## In4TeSe2S (R3m, no. 160)
PET-MAD-S 1.6+D3(BJ) (machine-learned potential) results
softest optical mode frequency at q = 0 (negative if unstable): 18.84 cm-1

## PbGe5C2 (P3m1, no. 156)
rev-vdW-DF2 results
E_form: 0.60 eV per atom

## InAlN2 (P3m1, no. 156), +1% uniaxial strain along [0001]
DFT-PBEsol results
softest optical mode frequency at q = 0 (negative if unstable): 142.1 cm-1

## cubic LaScO3
MACE-MPA-0+D3(BJ) (machine-learned potential) results
ΔE relative to I4/mcm: 147.5 meV per atom

## Al6C3O2 (R-3m, no. 166)
DFT-PBE results
mass density: 2.950 g/cc
mean NN distance: 1.970 Å
length of lattice vector a: 3.315 Å
lattice parameter c: 40.81 Å
mean distance d_avg of the 4 nearest atoms from the O site: 1.997 Å

## BiSbSeTe2, nanosheet, +4% biaxial strain in its plane
DFT (LDA) results
remark: doubtful
EA: 5.35 eV

## Cu2CdHfO4 (C2/m, no. 12)
MACE-MPA-0 (machine-learned potential) results
V/N: 14.8 A^3/atom

## InGa3Al2P6 (Pm, no. 6), +1% uniaxial strain along [010]
DFT-PBE results
length of lattice vector a: 5.546 Å
b-axis length: 3.981 Å
lattice parameter c: 11.85 Å
mass density: 3.578 g/cc
mean NN distance: 2.397 Å
d_min(In–first shell): 2.533 Å

## antifluorite Li2Te, at 2 GPa
GW (G0W0@PBE) results
computed E_gap: 3.69 eV

## In2Te5 (I4/m, no. 87), +0.75% uniaxial strain along [001]
DFT-PBEsol results
remark: without LO-TO splitting
highest optical phonon frequency at Γ: 186 cm-1

## CdZnO2 (Cm, no. 8), P1 order with 54% unlike pairs
DFT-PBEsol results
V/N: 13.9 A^3/atom

## PtPdAu6 (P4/mmm, no. 123), -2.4% biaxial strain in the (001) plane
MACE-MPA-0 (machine-learned potential) results
E_strained − E_unstrained: 7.536 meV per atom
direction-averaged in-plane stress σip (positive for tension): -3.117 GPa

## Cu4SbAs (P4mm, no. 99)
LAK results
DOS within ~0.2 eV of EF: 0.321 states/eV per atom

## CdZn2O3 (Cm), +3% uniaxial strain along [100]
revPBE results
computed minimum direct band gap: 0.283 eV

## Ir4Ni4Ge3Si5 (Pm, no. 6)
DFT-PBE results
DOS within ~0.4 eV of EF: 0.336 states/eV per atom

## MgV2O6 (C2/m, no. 12), at 4 GPa
HSE03 results
computed minimum direct band gap: 3.613 eV

## NaLiSe (F-43m), -2.25% biaxial strain in the (001) plane, other dimensions held
DFT-PBE results
static εr: 7.9

## L12 Ni3Ge
DFT-r2SCAN results
remark: doubtful
DOS within ~0.2 eV of EF: 0.488 states/eV per atom

## LiBO2 (P21/c, no. 14)
PBE+D3(BJ) results
harmonic mean of the directional hole effective masses: 2.177 m0

## ZrSiC2 (R3m, no. 160), +1.6% uniaxial strain along [0001], other dimensions held
DFT-PBEsol results
conduction-band effective mass: 0.49 m0

## In2Al2N3Sb (P3m1, no. 156)
r2SCAN+D3(BJ) results
E_form: -0.64 eV per atom

## W3ReS4Se4 (P3m1, no. 156)
DFT (LDA) results
DOS within ~0.4 eV of EF: 0.236 states/eV per atom

## PtPd5 (Pmmm, no. 47)
PET-OMat-S (machine-learned potential) results
Voigt–Reuss–Hill shear modulus: 40.75 GPa
Young's modulus (Voigt–Reuss–Hill average): 113.4 GPa

## TiWO5 (I4mm, no. 107), at 8 GPa
DFT (LDA) results
computed minimum direct band gap: 0.754 eV

## Cu (Fm-3m, no. 225)
DFT (LDA) results
mass density: 9.613 g/cc
mean NN distance: 2.495 Å
length of lattice vector a: 3.528 Å
mean distance d_avg of the 12 nearest atoms from the Cu site: 2.495 Å
experiment: density 8.92 g/cm³ (fcc, 298 K), a = 3.607 Å (fcc, X-ray diffraction)

## CuPt-ordered In2PAs (R3m, no. 160)
PET-MAD-S 1.6+D3(BJ) (machine-learned potential) results
remark: without LO-TO splitting
highest optical phonon frequency at Γ: 304 cm-1

## NbAs (I41md), +1.5% uniaxial strain along [100]
DFT-PBE results
remark: without LO-TO splitting
highest optical phonon frequency at Γ: 257 cm-1
experiment: unstrained NbAs (non-centrosymmetric body-centred tetragonal (NbAs type), I41md): highest zone-centre phonon 268.2 cm⁻¹ (single crystal, 300 K, polarized micro-Raman)

## Mn2FeZnC (P4/mmm), +0.8% uniaxial strain along [001]
MACE-MPA-0 (machine-learned potential) results
E_strained − E_unstrained: 0.675 meV per atom
σ_uniaxial (tensile > 0): 2.340 GPa

## W3ReSe8 (P-6m2), at 4.5 GPa
DFT-r2SCAN results
remark: doubtful: the average over energy may be far from the value at the Fermi level itself, and can even change the other way
DOS within ~0.4 eV of EF: 0.229 states/eV per atom

## InGaAsCl (R3m, no. 160)
rev-vdW-DF2 results
conduction-band effective mass: 0.54 m0

## WMoN2 (P3m1, no. 156)
DFT-r2SCAN results
DOS within ~0.2 eV of EF: 0.321 states/eV per atom

## 1T-HfSe2
optB88-vdW results
harmonic mean of the directional hole effective masses: 0.296 m0